First-principles data

r2SCAN run on orthorhombic WNiB2 (Pnma, orthorhombic) finished: volume = 9.1 Å³/atom
r2SCAN+rVV10 run on orthorhombic HgCd2Se2S (Cmc21, orthorhombic) finished: volume = 27.4 Å³/atom
r2SCAN+rVV10 run on orthorhombic GdZnSi3 (Cmmm, orthorhombic) finished: volume = 18.2 Å³/atom
r2SCAN+rVV10 run on monoclinic Na3Sn4S8 (C2/m, monoclinic) finished: volume = 22.3 Å³/atom
HSE06 run on La2ReO5 (I4/m) finished: volume = 15.0 Å³/atom
r2SCAN+rVV10 run on orthorhombic InAlSeS2 (Cmc21, orthorhombic) finished: volume = 23.3 Å³/atom
r2SCAN+rVV10 run on orthorhombic BaZnS2 (Pnma, orthorhombic) finished: volume = 24.4 Å³/atom
r2SCAN run on cubic Sr3MgO (Pm-3m, cubic) finished: volume = 29.9 Å³/atom
HSE06 run on tetragonal Lu2WO6 (P42/mnm, tetragonal) finished: volume = 13.0 Å³/atom; vs observed: Lu2WO6 (P2/c): volume 11.96 Å³/atom (300 K, diffraction)
vdW-DF-cx run on La4P2Cl3 (P-3m1) finished: volume = 27.4 Å³/atom
r2SCAN run on monoclinic Au3Cd7 (C2/m, monoclinic), spin-restricted finished: volume = 19.9 Å³/atom
r2SCAN+U run on tetragonal YAgCr2O8 (I-4, tetragonal) finished: volume = 12.0 Å³/atom
r2SCAN run on triclinic Ni4Pt7 (P-1, triclinic) finished: volume = 13.9 Å³/atom
r2SCAN+rVV10 run on monoclinic Cu2SiTe3 (Cc, monoclinic) finished: volume = 25.7 Å³/atom
r2SCAN run on orthorhombic Sr2CaAlO4F (Fmmm, orthorhombic) finished: volume = 13.4 Å³/atom
rev-vdW-DF2 run on TeO2 (P212121) finished: volume = 15.2 Å³/atom; vs observed: volume 15.23 Å³/atom (diffraction)
r2SCAN run on α-LiAlO2 (R-3m) finished: volume = 8.0 Å³/atom; vs observed: LiAlO2 (P41212): volume 10.43 Å³/atom (345 K, diffraction)
HSE06 run on monoclinic BiInTe (P21/m, monoclinic) finished: volume = 35.6 Å³/atom
r2SCAN run on orthorhombic CaAg2Al (Pnma, orthorhombic) finished: volume = 21.1 Å³/atom
r2SCAN run on orthorhombic aluminium oxyhydroxide (Pmn21, orthorhombic) finished: volume = 7.0 Å³/atom; vs observed: volume 7.05 Å³/atom (diffraction)
HSE06+D3 run on HgO (P3221) finished: volume = 16.3 Å³/atom; vs observed: HgO (Imm2): volume 16.13 Å³/atom (diffraction)
r2SCAN run on orthorhombic Y2PdGe (Amm2, orthorhombic) finished: volume = 22.9 Å³/atom
HSE06+D3 run on monoclinic AgPtPS2 (P21/c, monoclinic) finished: volume = 17.6 Å³/atom
r2SCAN run on orthorhombic TiRuO4 (Cmmm, orthorhombic) finished: volume = 10.6 Å³/atom
r2SCAN run on orthorhombic sodium aluminate (Pna21, orthorhombic) finished: volume = 12.3 Å³/atom
PBEsol run on tetragonal Sr8Bi5As (I-4, tetragonal) finished: volume = 34.9 Å³/atom
r2SCAN run on Th(TeO3)2 (P21/c) finished: volume = 16.3 Å³/atom
r2SCAN+rVV10 run on trigonal LuYO2(O2) (P3m1, trigonal) finished: volume = 13.1 Å³/atom
r2SCAN run on cubic Ca5Pd6Ge6 (Im-3m, cubic) finished: volume = 19.9 Å³/atom; vs observed: volume 19.88 Å³/atom (293 K, diffraction)
r2SCAN run on orthorhombic Ti2AlN (Cmcm, orthorhombic), spin-restricted finished: volume = 12.8 Å³/atom
r2SCAN run on O3-NaScO2 (R-3m) finished: volume = 11.6 Å³/atom; vs observed: volume 11.77 Å³/atom (diffraction)
r2SCAN+rVV10 run on orthorhombic dicalcium silicide finished: volume = 27.3 Å³/atom